Computed values

With DFT-HSE06, we obtain for polar Pca2₁ HfO2 containing Ni on 9.38% of cation sites together with compensating O-site vacancies on 4.69% of O sites (stress-free, one quasi-random Hf29Ni3O61 cell) (remark: not checked against measurements) a theoretical VBM–CBM gap (counting any defect levels) of 4.08 eV.
Calculations on a (100) superlattice of anatase TiO2 and GeO2 (1 and 1 cation planes in turn, stress-free, space group P21/m) with DD-PBE0 on r2SCAN+rVV10 geometries (remark: not checked against measurements) yield a theoretical VBM–CBM gap of 3.93 eV.
Calculations on Y-doped polar orthorhombic (Pca2_1) ZrO2 with Y on 6.25% of cation sites, compensating vacancies on 1.56% and uncompensated vacancies on 3.12% of the O sites (stress-free, one quasi-random Zr30Y2O61 cell) with DFT (LDA) (remark: not checked against measurements) yield a theoretical VBM–CBM gap (counting any defect levels) of 0.84 eV.
With DFT-HSE06, we obtain for polar Pca2₁ HfO2 containing Cr on 18.8% of cation sites together with compensating O-site vacancies on 4.69% of O sites (stress-free, one quasi-random Hf26Cr6O61 cell) (remark: not checked against measurements) a theoretical VBM–CBM gap (counting any defect levels) of 3.90 eV.
Calculations on Sr5Ti4O13 (Ruddlesden-Popper) ((001) film at -3% biaxial strain, space group Ccce) with DD-PBE0 on r2SCAN+rVV10 geometries (remark: not checked against measurements) yield a theoretical VBM–CBM gap of 3.73 eV.
Calculations on orthorhombic perovskite SmScO3 with DD-PBE0 on r2SCAN+rVV10 geometries (remark: 4f levels left out) yield a theoretical VBM–CBM gap of 6.53 eV. Experiment gives SmScO3 (Pnma) an optical gap of 5.55 eV (from extrapolating the direct absorption edge, at an unstated temperature, by spectroscopic ellipsometry, on a film).
With HSE06 on r2SCAN+rVV10 geometries, we obtain for an SnS-type monolayer of SnSe (at +4% strain along the zigzag axis with the other axis held, relaxed from a polar start) (remark: not checked against measurements) a theoretical VBM–CBM gap of 1.75 eV.
Calculations on non-polar orthorhombic (Pbcn) HfO2 (clamped to the polar phase's (011) plane at +1% biaxial strain, in its own lowest orientation) with HSE06 on r2SCAN+rVV10 geometries (remark: not checked against measurements) yield a theoretical VBM–CBM gap of 6.54 eV.
With optB86b-vdW, we obtain for a parallel bilayer of CdI2-type CaCl2 on InSe in AbbA BcA stacking (sites lettered from the bottom, anions in capitals, strained to a common lattice) (remark: not checked against measurements) a theoretical VBM–CBM gap of 1.54 eV.
Calculations on hexagonal wurtzite AlN with a cation-site Hf fraction of 8.33% and an anion-site C fraction of 8.33% (stress-free, one quasi-random Al44Hf4C4N44 cell) with DFT-HSE06 (remark: this method missed its lab check) yield a theoretical VBM–CBM gap (counting any defect levels) of 3.99 eV.
Calculations on wurtzite Al0.83Sc0.17N with Lu on 4.17% of the cation sites (stress-free, one quasi-random Al38Sc8Lu2N48 cell, lowest unconstrained path found for polarization reversal in 48 formula units) with HSE06 on r2SCAN+rVV10 geometries yield a theoretical VBM–CBM gap (at the transition state) of 4.39 eV.
Calculations on the ML GaSe/ML Ga2Se3 vdW heterostructure (Ga2Se3 in the polar α-In2Se3 phase) (1×1 on 1×1 cells, the polar layer strained to fit, the polar layer's dipole towards GaSe, which lies on its fourfold side) with HSE06 on r2SCAN+rVV10 geometries (remark: not checked against measurements) yield a theoretical VBM–CBM gap of 1.71 eV.
Calculations on wurtzite ZnO with Mg on 25% of the cation sites, with the dopants filling adjacent basal planes in turn (stress-free, Zn36Mg12O48 cell, uniform polarization reversal through the layered hexagonal structure) with HSE06 on r2SCAN+rVV10 geometries yield a theoretical VBM–CBM gap (at the transition state) of 3.06 eV.
Calculations on a 5-layer stack of WS2 in AbA BcB AbA BcB CaC stacking (sites lettered from the bottom, anions in capitals) with HSE06 on r2SCAN+rVV10 geometries (remark: not checked against measurements) yield a theoretical VBM–CBM gap of 1.68 eV.
Calculations on Ti-doped tetragonal HfO2 (P42/nmc) with 6.25% of the cation sites substituted (clamped to the polar phase's (111) plane at +2% biaxial strain, in its own lowest orientation, one quasi-random Hf30Ti2O64 cell) with DFT-r2SCAN (remark: not checked against measurements; the tetragonal cell is distorted, and is tetragonal only on average) yield a theoretical VBM–CBM gap (counting any defect levels) of 3.66 eV.
Calculations on wurtzite AlN with Mg on 8.33% of the cation sites and Si on 8.33% of the cation sites ((0001) film at +1% biaxial strain, one quasi-random Al40Mg4Si4N48 cell) with DFT (LDA) (remark: the same calculation in HSE06 missed its lab check) yield a theoretical VBM–CBM gap (counting any defect levels) of 3.56 eV.